According to AM05, hexagonal TeZn (space group P63mc, no. 186) has a computed E_gap of 1.28 eV. As measured, TeZn (P63mc) has a band gap of 2.3 eV (nanostructure, micro-photoluminescence of single nanowires at room temperature).

At the HSE06 level, YCu3Ga2 (space group Cmmm) shows a DOS near E_F (about ±0.2 eV) of 0.313 states/eV per atom.

According to HSE06, Au5W (space group Cmmm, no. 65) has a computed E_gap of 0.00 eV.

At the r2SCAN level, Lu2NbO8P (space group P-42m, no. 111) shows a static dielectric constant of 15.9.

At the PET-OMat-S (machine-learned potential) level, Sc4InGaN6 (space group C2/m) shows a mean atomic volume of 11.5 Å³/atom.

At the r2SCAN+D4 level, BaBrLuO6 (space group P312, no. 149) (remark: without LO-TO splitting) shows an ω_max(Γ) of 637 cm-1.

At the evGW0@r2SCAN level, Ba2OP2Sr2 (space group I4/mmm, no. 139) (-1% biaxial strain in the (001) plane) shows a computed smallest direct gap of 1.393 eV.

At the PBEsol level, S2ScY (space group P4/mmm, no. 123) shows a DOS near E_F (about ±0.4 eV) of 0.494 states/eV per atom, a G_VRH of 51.87 GPa, a Young's modulus E in the Hill approximation of 133.7 GPa, a highest phonon frequency at q = 0 for the cell used in the calculation of 345.0 cm-1, a ScS–YS mixing energy (Fm-3m endmembers as reference) of 41.74 meV atom⁻¹ and a ν_H of 0.288.

According to PBEsol, ordered AlAs0.5Sb0.5 (space group I-42d, no. 122) (remark: doubtful) has a ⟨ε_∞⟩ of 10.95 and a direction-averaged n(0) of 3.309.

According to HSE06, KTe (space group Pbam, no. 55) (on the lattice of RbTe) has a computed E_gap of 1.46 eV.

At the HSE06 level, BeLi2SnTe4 (space group I-4, no. 82) shows a computed smallest direct gap of 2.168 eV.

According to PET-OMat-S+D3(BJ) (machine-learned potential), SrCaO2 (space group I41/amd) has an incompressibility of 99 GPa.

At the LDA level, ORbTl (space group R3m, no. 160) shows a m_h* (harmonic average over directions) of 1.538 mₑ, a G_VRH of 16.48 GPa, a Young's modulus E in the Hill approximation of 42.64 GPa, an elastic stiffness constant C11 of 58.89 GPa and an elastic stiffness constant C12 of 25.95 GPa.

According to HISS, MnPd2Pt (space group P4/mmm, no. 123) has a minimum optical phonon frequency ω_min at the Γ point (imaginary modes negative) of 133.0 cm-1.

According to HSE06, Al3CoCuNi (space group P3m1, no. 156) (+1.6% biaxial strain in the (11-20) plane) has a DOS near E_F (about ±0.2 eV) of 0.267 states/eV per atom.

At the r2SCAN level, ScMnRh2 (space group P4/mmm) shows a magnetization M of 1.12 Bohr magnetons per atom.

According to WC, Ge2MgPtSr (space group I-4m2, no. 119) (remark: doubtful: it includes the strain energy of another functional's geometry) has an E_f of -0.70 eV atom⁻¹.

At the r2SCAN level, hexagonal diamond Si (space group P63/mmc) (-2% biaxial strain in the (11-20) plane) shows a mean atomic volume of 19.6 Å³/atom. Experimentally, unstrained Si (Fd-3m) has a volume of 20.02 Å³/atom (298 K, diffraction).

According to MACE-MPA-0 (machine-learned potential), Y2CuAgC (space group P4/mmm) has an incompressibility of 75 GPa.

At the Stillinger-Weber (force field) level, CdHg2Te5Zn2 (space group R3m, no. 160) shows an incompressibility of 47 GPa.

At the PBEsol+SOC level, C2Hf3Si2V (space group P3m1, no. 156) shows a DOS near E_F (about ±0.2 eV) of 0.485 states/eV per atom, a maximum spin magnetic moment on a single atom of 0.332 μ_B and a largest orbital moment magnitude on any atom of 0.002 μ_B.

At the optB86b-vdW level, C2GeHf4Zn (space group P-6m2, no. 187) shows a mean atomic volume of 16.0 Å³/atom.

At the HSE06 level, GaAsSSe3 (space group P1) shows a computed smallest direct gap of 2.377 eV.

At the PBEsol level, Ag5AuIn2 (space group I4/mmm) shows an incompressibility of 110 GPa.

According to PBEsol, AgH3N3C3O3Cl (space group R3m, no. 160) (remark: without LO-TO splitting) has an ω_max(Γ) of 3157 cm-1.

At the PET-MAD-S 1.6 (machine-learned potential) level, Cu8Ir (space group I4/mmm, no. 139) shows a minimum optical phonon frequency ω_min at the Γ point (imaginary modes negative) of 119.0 cm-1.

According to Tersoff (force field), wurtzite OZn (space group P63mc, no. 186) (-0.8% biaxial strain in the (10-10) plane) has an E_strained − E_unstrained of 0.897 meV atom⁻¹ and a ⟨σ_∥⟩ (tension positive) of -1.504 GPa.

At the SCAN level, Ca2HgGe (space group I4/mmm) shows a computed E_gap of 0.00 eV.

At the PET-OMat-S (machine-learned potential) level, Cd4SSe4Zn (space group Imm2, no. 44) shows a mean atomic volume of 27.8 Å³/atom.

According to PBEsol, Al4NbSc (space group F-43m, no. 216) (remark: without LO-TO splitting) has an ω_max(Γ) of 525 cm-1.

At the TASK level, ordered Cs0.25K0.75H (space group I4/mmm, no. 139) shows a m_h* (harmonic average over directions) of 1.222 mₑ.

According to PET-OMAD-S (machine-learned potential), LaPSY (space group R3m, no. 160) has an elastic stiffness constant C44 of 62.20 GPa, a ν_H of 0.311, a longitudinal wave velocity of the polycrystalline aggregate of 5.170 km/s, an aggregate shear-wave velocity V_S of 2.708 km/s and a Debye temperature from elastic constants of 315.1 K.